Simulation summary

Cd$_{5}$S$_{3}$Se$_{2}$ [No. 71], (1 0 0)-oriented surface, film thickness 7.7 Å | SCAN+rVV10 | ionization potential 5.38 eV
alpha-NiMoO$_{4}$ | LDA+U | largest spin moment on one atom 1.670 μB [expt.: ordered moment = 1.62 μB (for Ni, 1.5 K, neutron powder diffraction)]
YTl$_{2}$BiS$_{4}$ [No. 10], neutral Bi antisite on the Tl site (BiTl) (site 1 of 2), 32-atom cell, μ$_{i}$ = μ$_{i}$(pure element) | DFT-PBEsol | formation energy 1.56 eV
AlB2-type MgB2 [P6/mmm], Ag substituting for Mg, 1 in 24 | DFT-HSE06 (remark: doubtful: it includes the strain energy of another functional's geometry) | substitution energy 2.11 eV
chalcopyrite ZnSnSb$_{2}$ | DFT-HSE06 | calculated band gap 0.50 eV [expt.: band gap = 0.4 eV (chalcopyrite)]
Hf$_{2}$VN$_{3}$ [No. 164], (10$\bar{1}$0)-oriented surface, film thickness 5.4 Å | optB88-vdW (remark: doubtful: it includes the strain energy of another functional's geometry) | surface energy 2.69 J/m2
Cs$_{4}$BeP$_{2}$ [No. 166], neutral Be vacancy defect (VBe), 28-atom cell, μ$_{i}$ = μ$_{i}$(pure element) | WC (remark: doubtful: it includes the strain energy of another functional's geometry) | formation energy 1.42 eV
MgZn$_{2}$SSe$_{2}$ [No. 119] | SevenNet-0 (machine-learned potential) (remark: without LO-TO splitting) | highest zone-center phonon 296 cm-1